When Tb3Al in Pm-3m (-2% uniaxial strain along [111]) is calculated with PBE, the volume is 26 Å³/atom.

We ran PET-MAD-S 1.6 (machine-learned potential) on Hf2CN in P4/mmm (+3% biaxial strain in the (100) plane) and found that its volume is 13 Å³/atom.

We ran PET-MAD-S 1.6 (machine-learned potential) on Zn2As2O7 in C2/m and found that its volume is 12 Å³/atom. When Zn2As2O7 (C2/c) is measured, the volume is 12.13 Å³/atom (240 K, diffraction).

We ran PBEsol on monoclinic B<sub>4</sub>Al<sub>2</sub>Sb<sub>2</sub>PN<sub>3</sub> in No. 6 and found that its volume is 14 Å³/atom.

We ran vdW-DF on cubic Cs<sub>2</sub>AgSbBr<sub>6</sub> and found that its volume is 38 Å³/atom.

We ran PET-OMat-S (machine-learned potential) on AlGaO3 in R3c and found that its volume is 9 Å³/atom.

When CoPS3 in C2/m is calculated with rev-vdW-DF2, the volume is 17 Å³/atom.

We ran PET-OMat-S (machine-learned potential) on rhombohedral GeHf<sub>5</sub>N<sub>8</sub> in No. 166 and found that its volume is 13 Å³/atom.